Cs2IrF6 (P-3m1): theory against experiment

Lattice constant c
- calculated, GGA-PBEsol: 5.027 Å
- measured: 5 Å (hexagonal, X-ray powder diffraction)
- measured: 5.008 Å (296 K, diffraction)

Lattice constant a
- calculated, GGA-PBEsol: 6.185 Å
- measured: 6.24 Å (hexagonal, X-ray powder diffraction)
- measured: 6.242 Å (296 K, diffraction)

Volume
- calculated, GGA-PBEsol: 18.5 Å³/atom
- calculated, BLYP: 20.29 Å³/atom
- calculated, r²SCAN: 18.69 Å³/atom
- calculated, HSE: 19.7 Å³/atom
- calculated, GGA-PBE: 20.31 Å³/atom
- calculated, SevenNet-l3i5 (machine-learned potential): 20 Å³/atom
- measured: 18.78 Å³/atom (296 K, diffraction)